Calculated properties

* Al$_{2}$In$_{4}$As$_{3}$Sb$_{3}$ (P3m1): HISS V/N 29.3 Å³/atom
* ordered Sr$_{3}$As$_{0.5}$P$_{1.5}$ (Cm): PBEsol calculated VBM–CBM gap 0.55 eV
* PH$_{2}$F$_{3}$ (Cmcm), at 1 GPa: HSE06+D3 (remark: without LO-TO splitting) highest phonon wavenumber at q = 0 (without LO–TO splitting) 2685 cm⁻¹
* CuCs$_{5}$O$_{2}$Te (P4/mmm), at 1 GPa: LDA+U V/N 33.1 Å³/atom
* CsBrF$_{2}$ (R$\bar{3}$m), (0001) biaxial strain, ε = -0.75%: PBEsol V/N 22.9 Å³/atom
* LaAu$_{2}$Si$_{2}$ (lanthanum gold silicide) (I4/mmm): HSE06 formation energy from the elements -0.70 eV per atom
* Ag$_{3}$SO$_{4}$F (P$\bar{4}$3m): PBEsol+D3(BJ) (remark: without LO-TO splitting) highest phonon wavenumber at q = 0 (without LO–TO splitting) 1010 cm⁻¹
* ordered In$_{0.2}$Sc$_{0.2}$Al$_{0.6}$N (R3m), -1.2% strain applied along the [0001] axis: HSE12 V/N 12.0 Å³/atom
* TiHf$_{2}$O$_{6}$ (titanium hafnium oxide) (P$\bar{3}$1m): PBEsol (remark: doubtful) electron effective mass 1.36 m_e
* La$_{2}$GaCoO$_{6}$ (lanthanum gallium cobalt oxide) (R$\bar{3}$): r2SCAN (remark: without LO-TO splitting) highest phonon wavenumber at q = 0 (without LO–TO splitting) 727 cm⁻¹
* Sn2ZrSe6 (R-3), -2.4% biaxial strain in the (0001) plane: optB88-vdW calculated E$_{g}$^dir 0.520 eV
* Ti-Ag-Zn-Cd compound TiAgZnCd (P4mm): r2SCAN phonon-limited in-plane resistivity ρ$_{ab}$ at 300 K 17.11 μΩ-cm, c-axis ρ$_{e}$-ph at 300 K 26.88 μΩ-cm, total EPC strength λ 0.353, electronic MFP λ$_{e}$ (T = 300 K) 6.393 nm
* Ti-Ni-Ag compound TiNiAg (I4mm): r2SCAN formation energy from the elements -0.16 eV per atom
* ordered CdS$_{0.8}$Se$_{0.2}$ (R3m): HSE03 lowest Γ-point phonon frequency excluding acoustic modes (imaginary reported as negative) 28.30 cm⁻¹
* Nb-Os-Ni-Sn compound Nb$_{2}$OsNiSn$_{2}$ (I$\bar{4}$2d): PBEsol V/N 18.6 Å³/atom
* Ge$_{3}$Si$_{2}$C (I$\bar{4}$m2), at 10 GPa: PBEsol V/N 16.4 Å³/atom
* Lu4S4TeSe (C2/m), on the lattice of Y4S4TeSe: HSE06 calculated VBM–CBM gap 2.73 eV
* FeB-type MnB (Pnma), (100) biaxial strain, ε = -1%: TM net magnetization 0.95 Bohr magnetons per atom [experimental value: unstrained MnB (Pnma): saturation moment per atom = 0.96 μB]
* Zr$_{2}$TiMo$_{3}$N$_{6}$ (zirconium titanium molybdenum nitride) (P312): PET-OMat-S (machine-learned potential) elastic constant C$_{44}$ 184.7 GPa, polycrystalline Poisson's ratio ν (Hill average) 0.259, longitudinal acoustic velocity (polycrystalline average) 8.022 km/s, speed of sound (shear waves, polycrystal) 4.576 km/s, Debye temperature from elastic wave velocities 685.5 K
* ordered MgZn$_{0.5}$Cd$_{0.5}$In (P$\bar{4}$m2): r2SCAN volumetric mass density 5.426 g/cm3, nearest-neighbor distance averaged over all atoms 2.785 Å, average distance from Zn to its 8 nearest neighbors 2.762 Å, average distance from Cd to its 8 nearest neighbors 2.903 Å
* B2 RbH: rSCAN calculated E$_{g}$^dir 3.653 eV [experimental value: RbH (Fm-3m): band gap = 4.91 eV (powder, optical transmission)]
* ordered Ba$_{0.75}$Sr$_{0.25}$Mg (Im$\bar{3}$m): vdW-DF3-opt2 V/N 38.8 Å³/atom
* ordered Cu$_{2}$HgSi$_{0.5}$Ge$_{0.5}$S$_{4}$ (Pm), +1% [100] uniaxial strain, lateral dimensions fixed: HSE06 calculated VBM–CBM gap 1.44 eV
* SnZn$_{2}$S$_{2}$Se (P3m1): LDA V/N 22.0 Å³/atom